Calculations on ordered CsCl$_{0.5}$I$_{0.5}$ (P4/mmm, tetragonal) with HSE03 yield a computed band gap E$_g$ of 5.03 eV.

With PBEsol, we obtain for a (010)-oriented ZrTi$_2$FeNi$_2$ surface (P2$_1$/m, monoclinic) (film 4.1 angstroms in thickness) (remark: doubtful) a computed band gap E$_g$ of 0.00 eV.

Calculations on a (11$\bar{2}$0)-oriented HgZnSeTe surface (R3m, rhombohedral) (film 8.5 angstroms in thickness) with LDA yield a computed band gap E$_g$ of 1.06 eV.

With HSE06@PBE, we obtain for In2GaP3 (Imm2) a computed band gap E$_g$ of 1.78 eV.

With PBEsol, we obtain for a (010)-oriented CaBAs surface (C2/m, monoclinic) (film 7.1 angstroms in thickness) a computed band gap E$_g$ of 0.00 eV.

Calculations on chalcopyrite CuAlTe$_2$ with HSE06 yield a computed band gap E$_g$ of 1.95 eV. Experiment gives CuAlTe2 (I-42d) a band gap of 2.06 eV.

With PBE0@PBE, we obtain for a 2D form of In$_3$Al$_2$GaS$_3$Se$_3$ a computed band gap E$_g$ of 3.54 eV.

Calculations on a (001)-oriented ordered Ge$_{0.5}$Si$_{0.5}$O$_2$ surface (P2$_1$, monoclinic) (film 21.1 angstroms in thickness) with LDA yield a computed band gap E$_g$ of 2.54 eV.

With HSE06@PBE, we obtain for a 2D form of alpha-SnSe (2 ML) (remark: doubtful: the step to a band edge, which was taken from another method's bands, may not hold here) a computed band gap E$_g$ of 1.23 eV. Experiment gives SnSe (alpha phase monolayer, staggered black-phosphorus type, Pnma) a band gap of 2.12 eV (monolayer, film, 4.2 K, scanning tunneling spectroscopy).

With PBEsol, we obtain for Ta2Nb2MoWP6 (Amm2) a computed band gap E$_g$ of 0.00 eV.

Calculations on a (010)-oriented ferroelectric NaNO$_2$ surface (film 8.2 angstroms in thickness) with HSE06@PBE yield a computed band gap E$_g$ of 3.74 eV. Measurements on bulk NaNO2 (Imm2) find an optical gap of 3.14 eV (293.15 K, optical absorption edge).

With PBEsol, we obtain for CuPt-ordered InP$_{0.5}$As$_{0.5}$ (R3m, rhombohedral) (remark: doubtful: the gap is so narrow that the bands may be crossed or inverted) a computed band gap E$_g$ of 0.04 eV.